Compound	Space group	System	Theory	Remark	Result	expt.
yttrium scandate	R3̄, no. 148	(101̄1) surface plane, 4.5 Å thick layer	r2SCAN+D3(BJ)-ATM	-	ionization potential (IP) 4.07 eV	-
permingeatite (Cu₃SbSe₄)	-	Te_Sb center, 1 out of 4	r2SCAN meta-GGA	-	electronic density of states near the Fermi level (within about 0.4 eV) 0.368 states/eV per atom	-
Y₂Mg₃	P4/mmm, no. 123	(110) surface plane, 10.5 Å thick layer	GGA-PBEsol	-	E_vac − E_F 3.63 eV	-
ZnIrMnTi	F4̄3m, no. 216	(110) surface plane, 4.2 Å thick layer	r2SCAN meta-GGA	doubtful	electronic density of states near the Fermi level (within about 0.2 eV) 0.724 states/eV per atom; spin polarisation near the Fermi level -41.12 %; maximum spin magnetic moment on a single atom 3.940 μB	-
In₆Ag₄Au₅	Cm, no. 8	Ge_In center (site 1 of 6), 1 out of 18	HSE06 hybrid DFT	-	energy of substitution 0.56 eV	-
AgBSe₂	I4̄2d, no. 122	-	HSE06 hybrid DFT	-	computed band gap 2.67 eV	-
iron monoboride	Cmcm, no. 63	-	LDA+SOC	-	electronic density of states near the Fermi level (within about 0.4 eV) 0.858 states/eV per atom; maximum spin magnetic moment on a single atom 1.045 μB; largest magnitude of the atomic orbital moment μ_L 0.018 μB	FeB (Pnma): ordered moment = 1.1 μB (for Fe, 4 K, magnetisation)
ordered In₀.₂₅Ga₀.₇₅Te	P6₃mc, no. 186	Zn_Ga center (site 1 of 3), 1 out of 18	rVV10	-	energy of substitution 0.18 eV	-
InAgY₄	P4/mmm, no. 123	-	r2SCAN meta-GGA	-	electronic density of states near the Fermi level (within about 0.4 eV) 1.141 states/eV per atom	-
Ag₆Pd₂Mg	C2/m, no. 12	(001) surface plane, 6.0 Å thick layer	GGA-PBEsol	doubtful	E_vac − E_F 4.49 eV	-
ilmenite-type calcium tin oxide	-	Ga_Sn center, dopant: Ga, 25%	r2SCAN meta-GGA	-	net μ_spin per cell 1 μB; maximum spin magnetic moment on a single atom 0.179 μB	-
chalcopyrite silver thiogallate	I4̄2d, no. 122	-	r2SCAN+D3(BJ)	-	computed width of the largest electronic gap close to E_F 1.621 eV; computed gap between the highest occupied and lowest unoccupied levels 1.621 eV	band gap = 2.73 eV (chalcopyrite, 300 K)